titanium dioxide in P6₂22 (-2% biaxial strain in the (10-10) plane) was studied in PET-OMat-S (machine-learned potential), where its E(ε) − E(0) equals 4.413 meV per atom and its mean in-plane stress (negative in compression) equals -1.699 GPa.
Within GGA-PBEsol, HfMo₂N₃ in P6̄m2 (-1.2% biaxial strain in the (0001) plane) is found to have a DOS within ~0.4 eV of E_F of 0.385 states/eV per atom, an E(ε) − E(0) of 6.034 meV per atom and a mean in-plane stress (negative in compression) of -7.672 GPa.
FeNbO₆Pb₂ in P4/mmm (-1.2% biaxial strain in the (001) plane) was studied in GGA-PBE (remark: not the ground state), where its a-axis lattice constant equals 3.940 Å, its c equals 8.311 Å, its volumetric mass density equals 8.484 g cm⁻³, its average nearest-neighbor distance equals 2.119 Å, its shortest center-to-vertex distance in the Pb coordination polyhedron equals 2.681 Å and its d_max from Pb to its first coordination shell equals 3.056 Å. In experiments on unstrained PbNb0.5Fe0.5O3 (alloy, rhombohedral perovskite, R3m), the density is 8.47 g/cm³ (ceramic, 298 K, X-ray density, X-ray diffraction).
Within rev-vdW-DF2, defect chalcopyrite cadmium thiogallate (+3% uniaxial strain along [100], other dimensions held) is found to have a calculated direct band gap of 1.986 eV. In experiments on unstrained CdGa2S4 (thiogallate, I-4), the smallest direct gap is 3.25 eV (300 K, forbidden transition, optical).
Within SevenNet-l3i5+D3(BJ) (machine-learned potential), Na2PbO2 in P212121 (remark: without LO-TO splitting) is found to have an ω_max(Γ) of 528 cm⁻¹.
FeGa₂Te₄ in P4̄2m was studied in GGA-PBE, where its DOS within ~0.4 eV of E_F equals 0.390 states/eV per atom and its maximum site-projected spin moment equals 3.053 μ_B.
Within MACE-MPA-0 (machine-learned potential), N₆WZr₅ in C2/m is found to have an incompressibility of 262 GPa.
Within GGA-PBE, Ti2SiGe in C2/m is found to have a DOS within ~0.2 eV of E_F of 0.532 states/eV per atom, a Voigt–Reuss–Hill shear modulus of 53.91 GPa and a Young's modulus (Voigt–Reuss–Hill average) of 141.1 GPa.
Within GGA-PBEsol, Pd₃Pt₂RuSi₃ in Pm is found to have a volume of 14.1 Å³/atom.
Ac₃Ge in P6₃/mmc was studied in PET-OMat-S (machine-learned potential), where its Voigt–Reuss–Hill shear modulus equals 7.35 GPa, its Young's modulus (Voigt–Reuss–Hill average) equals 20.66 GPa, its C11 equals 43.42 GPa, its C12 equals 39.00 GPa, its C13 equals 26.59 GPa and its C33 equals 57.09 GPa.
GaInP₂ in P3m1 was studied in LDA, where its C33 equals 169.0 GPa, its C44 equals 34.27 GPa, its Hill-averaged Poisson ratio equals 0.272, its theoretical Vickers hardness (H_v, empirical model) equals 6.284 GPa, its polycrystalline P-wave velocity equals 5.378 km/s and its transverse acoustic velocity v_T in polycrystalline form equals 3.008 km/s.
As₄K₂S₇ in C2/c was studied in MS2, where its electron band mass equals 1.61 m0.
Pb₂S₂SeSn in I4mm (+1% uniaxial strain along [100]) was studied in GGA-PBEsol, where its c equals 17.74 Å, its volumetric mass density equals 7.178 g cm⁻³, its average nearest-neighbor distance equals 2.890 Å, its shortest center-to-vertex distance in the Se coordination polyhedron equals 2.970 Å, its d_max from Se to its first coordination shell equals 3.052 Å and its average transverse strain equals -0.322 %.
TiTaNbN3 in C2/m was studied in r²SCAN, where its formation enthalpy equals -1.41 eV atom⁻¹.
C₂N₃Ta₂W₃ in P3m1 (-0.5% biaxial strain in the (0001) plane) was studied in GGA-PBEsol, where its volume equals 10.3 Å³/atom.
AlIn in Pm3̄m was studied in PET-OMat-S (machine-learned potential), where its ΔE relative to P4/mmm equals 51.31 meV per atom.
Within r²SCAN, Ge₂TiZr in Pmn2₁ (on the lattice of ZrTiSi2) is found to have a DOS within ~0.2 eV of E_F of 0.240 states/eV per atom.
Within GGA-PBE, goethite (FeHO₂) in Pnma (-0.75% biaxial strain in the (001) plane) (remark: not the ground state) is found to have an a-axis lattice constant of 9.860 Å, a lattice parameter b of 2.985 Å, a c of 4.650 Å, a volumetric mass density of 4.312 g cm⁻³, an average nearest-neighbor distance of 1.406 Å and a shortest center-to-vertex distance in the O coordination polyhedron of 1.006 Å. In the lab, FeHO2 (Pnma) shows a = 9.951, b = 3.018, c = 4.598 Å (273 K, diffraction, on the paper's own axes). In the lab, unstrained FeHO2 (goethite, Pnma) shows a density of 4.26 g/cm³ (printed as specific gravity).
Within r²SCAN, BaFeO₅P in C2 is found to have a calculated lowest unoccupied minus highest occupied band energy on the Brillouin-zone sampling grid (can exceed the band gap, 0 if smaller than 0.1 eV) of 1.64 eV.
Within revPBE+D3(BJ), cubic LaAlO3 in Pm-3m (-2% biaxial strain in the (001) plane) is found to have a volume of 10.5 Å³/atom. Measurements on unstrained LaAlO3 (Pm-3m) find a volume of 11.08 Å³/atom (diffraction).
Within GGA-PBE, Co₂Fe₂NiPt in P4/mmm is found to have a formation enthalpy of -0.02 eV atom⁻¹.
Within PET-OMat-S (machine-learned potential), TiHf2NbO8 in Cmm2 is found to have a Voigt–Reuss–Hill shear modulus of 96.00 GPa, a Young's modulus (Voigt–Reuss–Hill average) of 249.7 GPa, a Hill-averaged Poisson ratio of 0.301, a polycrystalline P-wave velocity of 6.867 km/s, a transverse acoustic velocity v_T in polycrystalline form of 3.666 km/s and a Θ_D (elastic) of 530.7 K.
AgCd₄Rh in I4/mmm was studied in GGA-PBE, where its calculated energy gap equals 0.00 eV.
BiFe₂InO₆ in R3 was studied in CHGNet 0.3.0 (machine-learned potential), where its C44 equals 40.04 GPa, its Hill-averaged Poisson ratio equals 0.307, its polycrystalline P-wave velocity equals 4.615 km/s, its transverse acoustic velocity v_T in polycrystalline form equals 2.434 km/s and its Θ_D (elastic) equals 351.0 K.